TlSbTe2 (thallium antimony telluride) (R-3m, no. 166), under an applied pressure of 1.5 GPa / SCAN0 / calculated E_gap 0.74 eV
Cr2SnC (R3m, no. 160) / DFT-r2SCAN / heat of formation 0.09 eV atom⁻¹
Y3Zn4Al2 (C2/m, no. 12) / PET-OMat-S (machine-learned potential) / cell volume per atom 20.7 Å3/atom
MgTa2S4 (Pnnm, no. 58) / PET-OMat-S (machine-learned potential) / cell volume per atom 18.1 Å3/atom
Co2B (I4/mcm), -1% uniaxial strain along [110] / DFT-r2SCAN / total magnetic moment per atom 0.89 Bohr magnetons per atom [lab value: unstrained Co2B (I4/mcm): saturation moment per atom 0.5222 μB (single crystal, easy-axis spontaneous magnetization from Arrott-Belov plots)]
ZnNbVO6 (Cm, no. 8), +1% strain applied along the [100] axis / DFT-HSE06 / lattice parameter a 9.637 Å / cell parameter along the b axis 3.646 Å / unit-cell parameter c 6.540 Å / mass density 4.777 g/cm3 / mean nearest-neighbor separation 1.793 Å / distance from oxygen to the closest atom in its first coordination shell 1.606 Å
Fe2WCSn (P4/mmm), +2% biaxial strain in the (001) plane / PET-OMat-S (machine-learned potential) / E_strained − E_unstrained 11.47 meV/atom / mean in-plane stress σ∥ (positive = tensile) 6.550 GPa
Ba4Zr3S10 (I4/mmm) / DFT-HSE06 / calculated E_gap 1.19 eV
Cu2ZnSnS4 (Ama2) / DFT-r2SCAN / lattice parameter a 7.668 Å / cell parameter along the b axis 7.721 Å / unit-cell parameter c 10.80 Å / mass density 4.565 g/cm3 / mean nearest-neighbor separation 2.303 Å / distance from sulfur to the closest atom in its first coordination shell 2.237 Å [lab value: Cu2ZnSnS4 (kesterite, I-4): density 4.56 g/cm³]
NbW2CN2 (Amm2, no. 38), -3% strain applied along the [100] axis / DFT-r2SCAN / largest N–ligand distance in the first coordination shell 2.217 Å / average lateral strain 0.706 %
Gd2NBi (P4/nmm, no. 129) / SevenNet-l3i5 (machine-learned potential) / cell volume per atom 23.9 Å3/atom
Zr2TiCN2 (P3m1, no. 156), shear strain of +1.2% between the [0001] and [1-100] directions / DFT-HSE06 / calculated E_gap 0.00 eV
Ca6NAsBi2 (Fm-3m) / TASK / calculated E_gap 1.70 eV
K3TaSeTe3 (R3m, no. 160) / PET-OMat-S (machine-learned potential) / heat of formation -0.88 eV atom⁻¹
MoSn2 (Fddd, no. 70) / DFT-r2SCAN / density of states within about 0.4 eV of the Fermi energy 0.468 states/eV per atom / G_VRH 69.99 GPa / E_VRH 177.1 GPa / ν_VRH 0.265 / longitudinal sound velocity vl (polycrystalline) 4.976 km s⁻¹ / S-wave velocity of the polycrystalline material 2.813 km s⁻¹
V4CuTe8 (F-43m) / DFT-r2SCAN / bulk elastic modulus 51 GPa
Cd2Si (Fm-3m, no. 225) / PET-OMAD-S (machine-learned potential) / heat of formation 0.19 eV atom⁻¹
Zr2WTiTe8 (C2/m, no. 12) / DFT (LDA) / density of states within about 0.4 eV of the Fermi energy 0.579 states/eV per atom
Lu2InGaC2O2 (P3m1, no. 156) / SevenNet-0+D3(BJ) (machine-learned potential) / G_VRH 47.20 GPa / E_VRH 128.3 GPa / elastic modulus C11 258.7 GPa / elastic modulus C12 114.6 GPa / elastic modulus C13 106.5 GPa / elastic modulus C33 204.8 GPa
Pt3Cu4Sn (C2/m, no. 12) / r2SCAN+rVV10 / density of states within about 0.2 eV of the Fermi energy 0.311 states/eV per atom
TiTaW4 (F-43m, no. 216) / SevenNet-0 (machine-learned potential) / cell volume per atom 17.4 Å3/atom
Mn4CoIr7Al4 (P-43m, no. 215) / PBEsol+DMFT / largest local d moment surviving at long times in the paramagnet 3.608 μ_B / maximum short-time (τ = 0) d-shell moment 3.768 μ_B
Ba2C2I (C2/c, no. 15) / DFT-HSE06 / calculated E_gap 0.00 eV
Rb2CrCl2Br2 (I4/mmm, no. 139), without spin polarization / DFT-PBEsol / density of states within about 0.4 eV of the Fermi energy 1.008 states/eV per atom
In2AlSb3 (I4/mmm, no. 139), -3% strain applied along the [110] axis / DFT-PBEsol / cell volume per atom 25.5 Å3/atom
Co3CuAl2 (P3m1, no. 156), under an applied pressure of 6 GPa / DFT (LDA) / total magnetic moment per atom 0.26 Bohr magnetons per atom
WMoO4 (Amm2) / rev-vdW-DF2 / hole eff. mass (directional harmonic avg.) 0.492 m_e
La2Rh2PdSn3 (Amm2, no. 38), ε_biax = +2% in the (001) plane / DFT-r2SCAN / largest La–ligand distance in the first coordination shell 3.589 Å / strain perpendicular to the (001) plane -2.342 %
C4H4I2ZnN2 (Imma, no. 74), under an applied pressure of 3 GPa / r2SCAN+D3(BJ) / electron effective mass m* 1.09 m_e
CuIn2BiSe2 (I-4m2, no. 119) / DFT-r2SCAN / elastic modulus C44 22.29 GPa / ν_VRH 0.338 / longitudinal sound velocity vl (polycrystalline) 3.401 km s⁻¹ / S-wave velocity of the polycrystalline material 1.681 km s⁻¹ / θD from the mean sound velocity 183.1 K
La2Ga2ZnCd (P-3m1, no. 164) / r2SCAN+rVV10 / cell volume per atom 24.2 Å3/atom
Nb5MnRh4 (P4/mmm, no. 123) / optB86b-vdW (remark: doubtful: it includes the strain energy of another functional's geometry) / heat of formation -0.32 eV atom⁻¹